Calculated properties

[HSE] W₃MoSe₈ (Pmm2, no. 25), neutral W vacancy (VW) (site 1 of 3), 24-atom supercell (remark: doubtful: the moment doesn't fit the electron count, so bands are partly filled on this k-mesh): M_tot per cell = 1.5 μB, highest spin magnetic moment among all atomic sites = 0.157 μB
[HSEsol] (112̄0)-oriented Pb₂SeTe surface (R3̄m, no. 166), 9.0 Å thick layer: ionisation energy = 5.25 eV
[GGA-PBE] Pb2SSe (P4/mmm), (110) surface, 12.2 Å film: ⟨dNN⟩ = 2.805 Å, distance between the top and bottom atomic planes of the slab = 9.178 Å, shortest nearest-neighbor distance = 2.724 Å
[GGA-PBEsol] Cs2MnH6 (Fm-3m): theoretical E_gap = 2.34 eV
[HSE06@PBE] zinc-blende GaAs: theoretical E_gap = 0.86 eV; vs measured: band gap 1.43 eV (bulk)
[DFT-LDA] (100)-oriented CdZn₂S₃ surface (I4̄m2, no. 119), 5.9 Å thick layer: ionisation energy = 5.87 eV
[r²SCAN] (110)-oriented TiRhCoAl surface (P4mm, no. 99), 8.5 Å thick layer: electron work function = 4.55 eV
[PBE+D3(BJ)] Bi₂Sb₂Se₃Te₃ (Cm, no. 8): unit cell dimension a = 7.285 Å, unit-cell parameter b = 4.206 Å, lattice constant c = 19.57 Å
[DFT-LDA] In₃P₂As (P3̄m1, no. 164), neutral native P interstitial (Pᵢ), relative to the pure elements, supercell of 24 atoms (remark: doubtful: it includes the strain energy of another functional's geometry): E_f = 0.97 eV
[GGA-PBE] (001)-oriented TiPtSi surface (Pnma, no. 62), 7.4 Å thick layer: ⟨dNN⟩ = 2.494 Å, distance between the top and bottom atomic planes of the slab = 5.851 Å, shortest nearest-neighbor distance = 2.386 Å
[HSE06@PBE] BiSbSeTe₂ (C2/m, no. 12), two-dimensional (2D) nanosheet, 1L: ionisation energy = 5.30 eV
[DFT-LDA] AlZn (Pmma, no. 51): mean density of states in a window of roughly ±0.4 eV centred on EF = 0.361 states/eV per atom
[GGA-PBEsol] CsRbCl₂ (P4/mmm, no. 123), S-on-Cl substitution (SCl), on 1 of 16 sublattice sites: M_tot per cell = 0.998 μB
[GGA-PBE] (0001)-oriented GdCl₃ surface (P6₃/m, no. 176), 4.1 Å thick layer: specific surface energy = 0.00 J/m2
[r²SCAN] Ti2Mo2CN (Imm2), (100) surface, 4.2 Å film: theoretical E_gap = 0.00 eV
[GGA-PBE] Co₂Cu (I4/mmm, no. 139), neutral Cu vacancy (VCu), 27-atom supercell: mean radial shift ⟨Δr⟩ of the defect's first neighbours (negative if inward) = -0.018 Å, maximum change in position of a host atom = 0.041 Å
[DFT-LDA] HfSnS₄ (P3m1, no. 156), As-on-S substitution (AsS) (site 1 of 4), on 1 of 16 sublattice sites: theoretical largest eigenvalue gap in the neighborhood of the Fermi level = 0.234 eV, theoretical energy gap between occupied and unoccupied states = 0.000 eV
[rSCAN] (101̄0)-oriented hcp Ir surface, 14.1 Å thick layer: electron work function = 5.58 eV; vs measured: Ir (phase not stated): work function 5.4 eV (zero-temperature intercept of linear fit in T)
[GGA-PBE] GeSiS₄ (I4̄, no. 82), B-on-Si substitution (BSi), on 1 of 5 sublattice sites: unit cell dimension a = 5.641 Å, lattice constant c = 8.922 Å, average of the 4 shortest interatomic distances from the doping site = 1.931 Å, change in average atomic volume = -2.845 %
[r²SCAN] TaVZr₂C₂N₂ (Pm, no. 6): mean density of states in a window of roughly ±0.4 eV centred on EF = 0.432 states/eV per atom, degree of spin polarisation around EF = 13.49 %, highest spin magnetic moment among all atomic sites = 0.745 μB
[PBE+D3(BJ)] (100)-oriented SnSiO₄ surface (Pmn2₁, no. 31), 6.0 Å thick layer (remark: doubtful: it includes the strain energy of another functional's geometry): specific surface energy = 1.03 J/m2
[GGA-PBEsol] (0001)-oriented Ru₃Ga surface (P6₃/mmc, no. 194), 8.6 Å thick layer: specific surface energy = 1.95 J/m2
[SevenNet-0 (machine-learned potential)] MgZnCdO₃ (Cm, no. 8): polycrystalline transverse sound velocity = 2.557 km s⁻¹, Debye temperature from elastic wave velocities = 358.2 K
[GGA-PBEsol] HfTi₂NiSi₄ (Pm, no. 6): cell volume per atom = 14.8 Å^3/atom
[DFT-LDA] rock-salt SrS, P-on-S substitution (PS), on 1 of 27 sublattice sites: theoretical largest eigenvalue gap in the neighborhood of the Fermi level = 1.881 eV, theoretical energy gap between occupied and unoccupied states = 0.000 eV; vs measured: undoped SrS (rock salt, Fm-3m): band gap 4.3 eV (indirect)
[MACE-MPA-0 (machine-learned potential)] Ru2Al3 (I4/mmm), (001) surface, 14.2 Å film: specific surface energy = 1.45 J/m2
[GGA-PBE] ferroelectric LiNbO₃: cell volume per atom = 10.9 Å^3/atom; vs measured: volume 10.62 Å³/atom (293 K, diffraction)
[MACE-MPA-0 (machine-learned potential)] osbornite (TiN), S-on-N substitution (SN), on 1 of 16 sublattice sites: substitutional energy = 2.37 eV
[rev-vdW-DF2] WMoSe₂Te₂ (P6̄m2, no. 187), Sb-on-Se substitution (SbSe), on 1 of 8 sublattice sites: substitutional energy = 1.58 eV
[PBE+D3(BJ)] BiSbTe₃ (R3̄m, no. 166), two-dimensional (2D) nanosheet, 2-layer-thick film: theoretical smallest direct gap = 0.540 eV
[GGA-PBE] (001)-oriented ε-FeSi surface (P2₁3, no. 198), 20.0 Å thick layer (remark: doubtful): electron work function = 4.56 eV
[GGA-PBEsol] HfTaNbC₃ (Imm2, no. 44): cell volume per atom = 11.3 Å^3/atom